| Crystal | Space group | System | Functional | Result | lab value |
|---|---|---|---|---|---|
| rhombohedral Ba6In5N | R-3c | (11-20)-plane biaxial strain: -3.6%, cell clamped out of plane | PBE+D3 | calculated energy gap 0.00 eV | - |
| In2SbAs | P-4m2 | +1% biaxial strain in the (001) plane | DFT-PBE | calculated energy gap 0.00 eV | InAs0.50Sb0.50 (alloy, zinc blende, F-43m): band gap = 0.11 eV (film, 5 K, magneto-infrared transmission) |
| monoclinic ordered Ge0.5Sn2.5N4 | Pm | - | DFT-PBE | theoretical density 5.691 g/cm³; mean nearest-neighbour distance 1.998 Å; cell length a 8.698 Å; b 3.408 Å; c-axis lattice parameter 8.799 Å; β (conventional cell) 119.5 ° | - |
| TaAlCo6 | P-6m2 | - | MS2 | density of states within about 0.2 eV of the Fermi energy 0.695 states/eV per atom; spin polarization near the Fermi level -57.76 %; maximum spin magnetic moment on a single atom 1.279 Bohr magnetons | - |
| trigonal V2S2SeTe | P3m1 | with the lattice vectors of Mo2S2SeTe | PBE+D3(BJ) | magnetic moment per atom 0.30 Bohr magnetons per atom | - |
| rhombohedral ZrWMoC2 | R3m | - | DFT-PBE | formation energy from the elements -0.20 eV atom⁻¹ | - |
| SnGe3 | P3m1 | - | SCAN | density of states within about 0.2 eV of the Fermi energy 0.069 states/eV per atom | - |
| rhombohedral Mg2ZrHfS6 | R3 | - | PET-OMat-S (machine-learned potential) | bulk modulus B_0 72 GPa | - |